Simulation summary

Calculations on orthorhombic InZr$_2$ in No. 63 with r2SCAN+SOC yield a calculated E$_{gap}$ of 0.00 eV.
Calculations on MgAu2Zn5 in C2/m with HSE yield a calculated E$_{gap}$ of 0.00 eV.
Calculations on monoclinic Ge$_2$TeSe$_6$ in No. 12 with rev-vdW-DF2 yield a calculated E$_{gap}$ of 0.00 eV.
Measurements on bulk LiTe0.5S1.5 (P21/c) find an optical gap of 1.95 eV (at an unstated temperature, from the optical absorption spectrum). Calculations on the monoclinic ordered LiTe$_{0.5}$S$_{1.5}$ (010) surface in No. 14 (d$_{slab}$ = 17.0 Å) with HSE yield a calculated E$_{gap}$ of 1.36 eV.
With HSEsol, we obtain for the orthorhombic ordered HgSe$_{0.6}$Te$_{0.4}$ (010) surface in No. 44 (d$_{slab}$ = 11.1 Å) a calculated E$_{gap}$ of 0.78 eV.
With HSE, we obtain for the monoclinic Pd$_7$Sc$_3$ (100) surface in No. 12 (d$_{slab}$ = 7.0 Å) a calculated E$_{gap}$ of 0.00 eV.
With r2SCAN+rVV10, we obtain for the tetragonal Al$_5$CoMn$_4$ (110) surface in No. 123 (d$_{slab}$ = 7.8 Å) a calculated E$_{gap}$ of 0.00 eV.
In experiments on bulk TiB (Pnma), the band gap is 0 eV (a metal, no gap). With GGA-PBEsol, we obtain for the B27-TiB (110) surface (d$_{slab}$ = 8.1 Å) a calculated E$_{gap}$ of 0.00 eV.
Calculations on MnPd5 in C2/m with BLYP (remark: not the ground state) yield a calculated E$_{gap}$ of 0.00 eV.
With HSEsol, we obtain for the cubic Ga$_2$Sc$_6$N (111) surface in No. 225 (d$_{slab}$ = 5.0 Å) a calculated E$_{gap}$ of 0.00 eV.
Calculations on the (100) surface of BaZn2Bi2 in I4/mmm (10.0 Å film) with HSE yield a calculated E$_{gap}$ of 0.00 eV.
With N12, we obtain for KLiTlSb in R3m a calculated E$_{gap}$ of 0.29 eV.
With HSE, we obtain for rhombohedral Pt$_6$Y$_2$Si in No. 166 a calculated E$_{gap}$ of 0.00 eV.
Calculations on monoclinic La$_6$PS$_5$ in No. 12 with r²SCAN yield a calculated E$_{gap}$ of 0.00 eV.
With rev-vdW-DF2, we obtain for the monoclinic HfMg$_2$O$_4$ (100) surface in No. 12 (d$_{slab}$ = 21.1 Å) a calculated E$_{gap}$ of 3.90 eV.
With r2SCAN+rVV10, we obtain for the orthorhombic Al$_8$Rh$_2$Fe (001) surface in No. 71 (d$_{slab}$ = 10.7 Å) (remark: not the ground state) a calculated E$_{gap}$ of 0.00 eV.